B₂O₃-II / PBEsol / volume 7.5 Å3/atom; vs observed: B2O3 (P3121): volume = 9.05 Å³/atom (diffraction)
Hf₄CO₂N (P4/mmm, #123) / PBEsol / formation energy per atom -1.96 eV/atom
hexagonal LiIO₃, +1% [0001] uniaxial strain / MACE-MPA-0 (machine-learned potential) / volume 14.0 Å3/atom; vs observed: unstrained LiIO3 (P63): volume = 13.44 Å³/atom (diffraction)
Sn₃Se₄Te₂ (P6̄m2, #187) / rev-vdW-DF2 / formation energy per atom -0.13 eV/atom
SnCdTlKTe₄ (I222, #23) / sX-LDA / calculated bandgap 1.40 eV
pyrochlore In₂Ge₂O₇ / r2SCAN / volume 10.5 Å3/atom; vs observed: In2Ge2O7 (C2/m): volume = 12.73 Å³/atom (300 K, diffraction)
C10H12O8 (P-1) / PET-OMat-S+D3(BJ) (machine-learned potential) (remark: without LO-TO splitting) / highest optical phonon frequency at Γ 3132 cm⁻¹
TiWMn intermetallic (I4mm, #107) / PBEsol / electronic DOS in a window of about ±0.2 eV centered on the Fermi energy 0.440 states/eV per atom / mean Fermi velocity ⟨vF⟩ 5.446 10⁵ m/s
Ni₂PdCuSn₄ intermetallic (P3̄m1, #164) / PBEsol (remark: without LO-TO splitting) / highest optical phonon frequency at Γ 250 cm⁻¹
GeCoSi (Pnma) / PET-OMat-S (machine-learned potential) / GH 51.67 GPa / E_VRH 137.0 GPa / Poisson's ratio (Voigt–Reuss–Hill average) 0.326 / polycrystalline P-wave velocity 5.584 km/s / transverse acoustic velocity vT in polycrystalline form 2.836 km/s / Debye temperature from elastic constants 395.0 K
Mn₂TaS₄ (manganese tantalum sulfide) (C2/m, #12) / HSE06 / net magnetic moment μ 1.27 μ_B/atom
Lu₆TeO₁₂ (R3̄, #148) / HSE06 / calculated bandgap 4.46 eV
Al₂Co₂PtFeTi₂ (P4̄m2, #115) / r2SCAN (remark: doubtful) / lowest zone-center optical phonon frequency (negative if imaginary) 145.5 cm⁻¹
Ti2FeIrCo2Al2 (P-4m2) / PBEsol / unit-cell parameter a 4.122 Å / lattice constant c 5.877 Å / ρ 8.575 g/cc / nearest-neighbor distance averaged over all atoms 2.509 Å
ZrTl₂Ga intermetallic (I4/mmm, #139) / PET-OMat-S (machine-learned potential) / bulk modulus B 70 GPa
TiHfAsSb (P6₃mc, #186) / HSEsol / volume 20.4 Å3/atom